Calculated properties

Task: estimate the LAK result for Sc2InAl2N5 in R-3m.
Answer: me* 0.59 mₑ

Task: estimate the GFN1-xTB (tight binding) result for GeC7 in No. 215 (ε_biax = +1% in the (001) plane).
Answer: me* 0.59 mₑ

Q: What does PBE+D3(BJ) give for AlB3N3P in No. 8?
A: The me* is 0.59 mₑ.

Q: What does DFT-PBEsol give for SrCaZr2O6 in No. 44?
A: The me* is 0.71 mₑ.

Q: What does DFT-r2SCAN give for a sheet of W2Se3S?
A: The me* is 0.33 mₑ.

Q: What does DFT-PBEsol give for BaSrTiSnO6 in F-43m (remark: doubtful)?
A: The me* is 3.04 mₑ.

Q: What does r²SCAN+D4 give for InGaP2 in Cm?
A: The me* is 0.10 mₑ.
Experimentally, InGaP2 (alloy, F-43m) has an electron mass of 0.092 m_e (film, optically detected cyclotron resonance).

Task: estimate the DFT-PBE result for BaAl2HfO6 in No. 155.
Answer: me* 0.51 mₑ

Task: estimate the DFT-PBE result for ScAl2BN4 in No. 156.
Answer: me* 0.79 mₑ

Task: estimate the PBE+D4 result for Ga2Al2AsP3 in Fmm2 (+1% uniaxial strain along [010]) (remark: doubtful: the k-points may have missed a band edge, or a crossing of bands).
Answer: me* 0.29 mₑ

Task: estimate the RPBE result for InAlN2 in Cm (+3% uniaxial strain along [100], other dimensions held).
Answer: me* 0.13 mₑ

Q: What does DFT-PBE give for β-Si3N4 (ε_biax = +2% in the (0001) plane)?
A: The me* is 0.73 mₑ.
Measurements on Si3N4 (amorphous) find an electron mass of 0.5 m_e (film, approximate value).

Q: What does GLLB-SC give for a 2D form of ScSbSeSTe (in-plane strain: +2%, biaxial)?
A: The me* is 0.38 mₑ.

Q: What does GFN1-xTB (tight binding) give for B3PAs2 in No. 44?
A: The me* is 0.37 mₑ.

Q: What does DFT-PBEsol give for ordered W0.5Mo0.5O3 in No. 103 (ε_biax = +1% in the (001) plane) (remark: doubtful: the result may have an error that comes from the set-up or the analysis)?
A: The me* is 0.24 mₑ.

Q: What does DFT-r2SCAN give for K3ScCl6 in Fm-3m (remark: doubtful)?
A: The me* is 2.55 mₑ.

Q: What does TPSS give for CdSnO3 in C2/m (-1.2% uniaxial strain along [010])?
A: The me* is 0.20 mₑ.

Task: estimate the DFT-PBE result for ordered Zr0.25Ti0.75O2 in No. 1 (ε_biax = -1% in the (001) plane).
Answer: me* 0.74 mₑ

Task: estimate the DFT-r2SCAN result for ZnBi2SnO6 in No. 146.
Answer: me* 0.98 mₑ

Q: What does rVV10 give for WCr3O12 in No. 6?
A: The me* is 1.83 mₑ.

Task: estimate the DFT-r2SCAN result for BeS in P42/mnm.
Answer: me* 0.46 mₑ

Q: What does r²SCAN+D4 give for Na3SI in No. 221?
A: The me* is 0.30 mₑ.

Task: estimate the DFT-PBE result for PbFe2SnO6 in No. 146.
Answer: me* 1.04 mₑ

Q: What does DFT-r2SCAN give for ordered AlSe0.25S0.75 in No. 164 (P-3m1 atomic arrangement with 17% mixed pairs)?
A: The me* is 0.53 mₑ.